Computed values

Formula & Symmetry & System & Functional & Result & measured \\
\hline
β-Si3N4 & P63/m & - & non-SCC DFTB (tight binding) & volume 10.5 Å³/atom & volume 10.39 Å³/atom (200 K, diffraction) \\
P5Br2 & R-3m & - & PBE+D3(BJ) & density of states within about 0.2 eV of the Fermi level 0.379 states/eV per atom & - \\
INNaTi & R3m & - & PBEsol & density of states within about 0.2 eV of the Fermi level 0.441 states/eV per atom; mean Fermi velocity 1.861 10⁵ m/s; spin polarisation near the Fermi level 9.93 %; largest spin moment on one atom 0.512 μB & - \\
Ba2O9SrTi3 & Amm2 & under biaxial strain of -1.2% in the (001) plane & PBEsol & longest distance from Sr to its first shell of neighbours 2.922 Å; strain normal to the (001) plane 0.745 % & - \\